| Crystal | Space group | Theory | Atomic volume [Å^3/atom] | experimental value |
|---|---|---|---|---|
| CaZr(BO3)2 | #148 | DFT-r2SCAN | 11.3 | - |
| chalcopyrite CdSiAs2 | - | DFT-HSE06 | 24.0 | - |
| GeS | #63 | r2SCAN+D4 | 24.3 | GeS (Pnma): volume = 20.48 Å³/atom (diffraction) |
| LuN | #225 | DFT-HSE06 | 13.4 | volume = 13.53 Å³/atom (diffraction) |
| CaSiP2 | #122 | LAK | 22.3 | - |
| MgAl2SiAs4 | #63 | DFT-r2SCAN | 24.2 | - |
| Zn3AsP | #25 | r2SCAN+rVV10 | 18.7 | - |
| HgAl2SiSb4 | #121 | DFT-r2SCAN | 29.8 | - |
| Sc2Cd2O | #164 | r2SCAN+rVV10 | 17.3 | - |
| LiSr(CN2)(OCN) | #63 | DFT-r2SCAN | 14.8 | - |
| LaSbS4 | #7 | DFT-HSE06 | 22.9 | - |
| tetragonal SiS2 | #122 | DFT-r2SCAN | 22.4 | volume = 21.34 Å³/atom (diffraction) |